Calculated properties

Calculations on a (001) slab of cubic zinc peroxide (4.9 Å thin film) with r2SCAN yield a calculated energy gap of 2.50 eV. When ZnO2 (Pa-3) is measured, the band gap is 4.6 eV (nanostructure, optical absorption).
With HSE06, we obtain for Y$_4$CSn$_2$ in I4/mmm a calculated energy gap of 0.00 eV.
With HSE03, we obtain for Nb$_2$Sn$_2$Te$_5$SSe$_2$ in Cm a calculated energy gap of 0.00 eV.
With HISS, we obtain for a (11$\bar{2}$0) slab of cesium manganese bismuth chloride (CsMnBiCl$_6$) in P312 (3.4 Å thin film) a calculated energy gap of 3.97 eV.
Calculations on a (10$\bar{1}$0) surface slab of Y-Rh-Au compound Y$_3$Rh$_2$Au$_3$ (film thickness ~12 Å, plane indexed on the ordered lattice, Ru replacing the outermost Rh atoms) with HSE06 yield a calculated energy gap of 0.00 eV.
Calculations on a (100) slab of cadmium tin telluride (CdSn$_4$Te$_5$) in I4/m (9.8 Å thin film) with HSE06 yield a calculated energy gap of 0.42 eV.
With r2SCAN, we obtain for a (11$\bar{2}$0) slab of barium cobalt fluoride (BaCoF$_6$) in R$\bar{3}$m (10.9 Å thin film) a calculated energy gap of 0.61 eV.
With r2SCAN, we obtain for a sheet of CoPtSe4 in P2/m (1 layer) a calculated energy gap of 0.00 eV.
With HSE06, we obtain for a (100) surface slab of La-Ir-Zn compound La$_5$Ir$_2$Zn$_5$ (thickness ≈ 12 Å, indices referred to the ordered cell) a calculated energy gap of 0.00 eV.
Calculations on the (10-10) surface of TiTaAl in P63/mmc (15.8 Å film) with HSE06 yield a calculated energy gap of 0.00 eV.
Calculations on a (110) slab of Al$_2$NP in Pmc2$_1$ (15.1 Å thin film) with HSE06 yield a calculated energy gap of 2.21 eV.
With HSE06, we obtain for a (100) slab of La-Pt-Ga compound La$_2$PtGa in P2$_1$/m (5.7 Å thin film) a calculated energy gap of 0.00 eV.
Calculations on the Pd-Pt-Zn compound PdPt$_7$Zn$_3$ in Cm with PBEsol yield a calculated energy gap of 0.00 eV.
Calculations on InAlSeS in Cm with MGGAC yield a calculated energy gap of 0.21 eV.
Calculations on a (100) slab of Eu-Ga-Al compound EuGa$_2$Al$_2$ in I4/mmm (4.2 Å thin film) with PBEsol+SOC yield a calculated energy gap of 0.00 eV.
Calculations on a sheet of LaH2I in P-3m1 (1 layer) with HSE06+D3 yield a calculated energy gap of 3.07 eV.
With HSE06, we obtain for a (001) slab of cesium beryllium fluoride (CsBeF$_3$) in P2$_1$2$_1$2$_1$ (19.4 Å thin film) a calculated energy gap of 8.25 eV.
With r2SCAN, we obtain for a (110) slab of Hf$_3$SiC in Cmcm (13.0 Å thin film) a calculated energy gap of 0.00 eV.
Calculations on FePd2Al4 in R-3m with LAK yield a calculated energy gap of 0.00 eV.
Calculations on a (311) slab of PtGe$_2$ (platinum digermanide) in Fm$\bar{3}$m (9.0 Å thin film) with r²SCAN+SOC yield a calculated energy gap of 0.00 eV. Measurements on bulk PtGe2 (Pnnm) find a band gap of 0 eV (metallic, no gap).
With HSE06, we obtain for the (11-20) surface of BaCu2Al in R-3m (12.8 Å film) a calculated energy gap of 0.00 eV.
Calculations on indium gallium aluminum oxide (In$_2$GaAlO$_6$) in R$\bar{3}$ with r2SCAN yield a calculated energy gap of 2.61 eV.
With DD-r²SCANH, we obtain for barium strontium bismuth sulfide (BaSr$_3$Bi$_2$S) in I4mm a calculated energy gap of 1.43 eV.
Calculations on a sheet of monoclinic Ga3TeSeS in #8 (1L) with PBEsol+D3(BJ) yield a calculated energy gap of 1.41 eV.